We ran PBE+D3(BJ) on hexagonal TiZrSe₄ (titanium zirconium selenide) (#187) and found that its calculated band gap E_g is 0.00 eV.
When trigonal In₂PAs (#156) is calculated with GFN1-xTB (tight binding), the K_0 is 60 GPa.
We ran HSE06@PBE on orthorhombic LiSbO₂ (#51) (+2% (001) biaxial strain) and found that its calculated direct band gap is 3.011 eV.
When tetragonal Ni-Fe compound NiFe (#123) is calculated with PET-OMat-S (machine-learned potential), the mean atomic volume is 11.2 A^3/atom.
We ran r²SCAN on rhombohedral HfNb₃WC₅ (hafnium niobium tungsten carbide) (#160) (+1% (0001) biaxial strain) and found that its density of states within about 0.2 eV of the Fermi energy is 0.290 states/eV per atom.
When orthorhombic Zr₂N₂ClBr (#25) is calculated with PET-OMat-S+D3(BJ) (machine-learned potential), the wavenumber of the lowest-lying optical phonon at the Brillouin zone centre (negative if imaginary) is 57.91 cm⁻¹.
We ran PBE+D3(BJ) on hexagonal TaWSe₄ (tantalum tungsten selenide) (#187) (uniaxial [11-20] strain of -1%) and found that its calculated band gap E_g is 0.00 eV.
We ran GGA-PBE on InGaN2 (P3m1) (-1.5% biaxial strain in the (11-20) plane) and found that its mean atomic volume is 13.7 A^3/atom.
When monoclinic GaAl₅P₃As₃ (#8) (constrained to the InAl₅P₃As₃ lattice) is calculated with PBE0@PBE, the calculated band gap E_g is 2.83 eV.
We ran AM05 on Sr2TiRuO6 (P4/mmm) (at 3 GPa) and found that its magnetic moment per atom is 0.03 μB/atom.
We ran GW (G0W0 from PBEsol) on ZrSiO4 (Cmmm) and found that its calculated band gap E_g is 3.29 eV. Experiment gives ZrSiO4 (I41/amd) a band gap of 7.1 eV (estimate from synchrotron-excited luminescence spectra).
We ran MS2 on Co (Fm-3m) (spins alternating (111) planes) (remark: doubtful: it includes the strain energy of another functional's geometry) and found that its relative energy (reference: run with ferromagnetic initial moments) is 265.7 meV per Co atom.